At the GW (G0W0@r2SCAN) level, a Ba-for-Ca substitution in Bi6Ca4O13 (Pm) (1 in every 8 substituted) shows a calculated largest gap near EF of 3.224 eV and a calculated ε(lowest unoccupied) − ε(highest occupied) of 3.224 eV. Experiment gives undoped Bi6Ca4O13 (Amm2) a band gap of 2.82 eV (powder, diffuse reflectance). According to GW (G0W0@PBEsol), a neutral Te vacancy defect (3-fold site) in BiTeO4 (Cc) (24 atoms/cell) (remark: doubtful) has a calculated largest gap near EF of 1.248 eV. According to r2SCANh, a Ni-for-Ag substitution (site 2 of 2) in GaAg2BO4 (I-4) (Ni doping level: 12.5%) has a calculated largest gap near EF of 0.554 eV, a calculated ε(lowest unoccupied) − ε(highest occupied) of 0.416 eV, a net spin magnetic moment per cell of 1.002 Bohr magnetons and a maximum spin magnetic moment on a single atom of 1.049 Bohr magnetons. According to r2SCAN+SOC, a Lu-for-Ca substitution in orthorhombic TiCaO3 (Pnma) (1 in every 8 substituted) has a calculated largest gap near EF of 3.015 eV and a calculated ε(lowest unoccupied) − ε(highest occupied) of 0.000 eV. Experimentally, undoped TiCaO3 (Pnma) has a band gap of 3.5 eV (approximate value). According to r2SCAN+D3(BJ), Se substituting for P (site 1 of 6) in InAlP2 (Cm) (1 in 18) has a calculated largest gap near EF of 1.887 eV and a calculated ε(lowest unoccupied) − ε(highest occupied) of 0.000 eV. In the lab, In0.5Al0.5P (zincblende random alloy, F-43m) shows a smallest direct gap of 2.6 eV (film, low-temperature optical absorption). According to DD-r2SCANH, a neutral Si-on-Ti antisite defect (site 1 of 2) in Ti2HfSiO8 (Imm2) (48 atoms/cell) has a calculated largest gap near EF of 3.727 eV and a calculated ε(lowest unoccupied) − ε(highest occupied) of 3.727 eV. At the WC level, a neutral native Nb interstitial in NbYO4 (P2/c) (24 atoms/cell) shows a calculated largest gap near EF of 2.075 eV and a calculated ε(lowest unoccupied) − ε(highest occupied) of 0.000 eV. Experimentally, undoped NbYO4 (C2/c) has an optical gap of 4.4 eV (luminescence excitation spectrum). At the vdW-DF-C09 level, AuNaO2 (P2_1/m) shows a calculated largest gap near EF of 0.958 eV and a calculated ε(lowest unoccupied) − ε(highest occupied) of 0.958 eV.